Calculated properties

TaFe6Ga (P4/mmm), +3% uniaxial strain along [001] by r²SCAN => total magnetic moment per atom 1.53 μ_B/atom
Hg3 Mn2 Se2 Te3 (C2/m) by LDA => total magnetic moment per atom 0.59 μ_B/atom
Mn2Mo3Pt2Ni3 (P4/mmm) by BEEF-vdW => total magnetic moment per atom 0.78 μ_B/atom
Br3 Co1 K1 (P6_3/mmc), (0001)-layered antiferromagnetic order by GGA-PBEsol => total magnetic moment per atom 0.00 μ_B/atom
Co8 Hf1 (I4/mmm) by HSE => total magnetic moment per atom 1.47 μ_B/atom
UAgAl (P63/mmc) by SCAN+rVV10 => total magnetic moment per atom 1.07 μ_B/atom
Cu3 Ti1 Zr2 (P4/mmm) by rev-vdW-DF2 => total magnetic moment per atom 0.06 μ_B/atom
Mn1 Ni1 Zn6 (I4/mmm), P = 6 GPa by r²SCAN => total magnetic moment per atom 0.00 μ_B/atom
Co1 Ga1 U1 (P-62m), (0001) in-plane biaxial strain of +2.4% by LDA => total magnetic moment per atom 0.31 μ_B/atom; vs lab value: unstrained Co1 Ga1 U1 (P-62m): saturation moment per atom 0.2167 μB (spontaneous magnetization)
UIr2Ge2 (I4/mmm), +2% biaxial strain in the (001) plane by r²SCAN (remark: not the ground state) => total magnetic moment per atom 0.52 μ_B/atom
Cl1 Ho1 S1 (Pmmn), P = 2 GPa by rev-vdW-DF2+SOC => total magnetic moment per atom 1.29 μ_B/atom
Ag1 Cu2 F8 Sc1 (I-4), (001) biaxial strain, ε_∥ = +3.6%, ε_⊥ = 0 by PBE0 => total magnetic moment per atom 0.17 μ_B/atom